DFT results

HfCu2 (P6/mmm), (10-12) surface by r2SCAN -> surface formation energy 1.93 J m-2
Zn3Y2Si (Pmc2_1) by r2SCAN -> E_f -0.58 eV per atom
Ba3Lu4O9 (R3) by DD-RSH-CAM -> calculated DD-RSH-CAM band gap 6.32 eV [experimental value: band gap = 5.64 eV (powder, diffuse reflectance)]
Ca3Na2Si3O10 (C2/c) by HSE06 -> calculated direct gap E_g^dir 6.32 eV
Ag3BiSe4 (I-42m), (101) surface by r²SCAN+rVV10 (remark: perhaps lowered by a distortion) -> surface formation energy 0.35 J m-2
InMg16Sr2 (R3m) by r2SCAN -> magnetic moment 0.00 μB per atom
RhZr2 (I4/mmm), (1 1 0) surface by r2SCAN -> adsorption energy E_ads of H at the r2SCAN level -0.932 eV
Al2Fe5Ge (I4/mmm) by r2SCAN -> atomic volume 12.5 Å^3/atom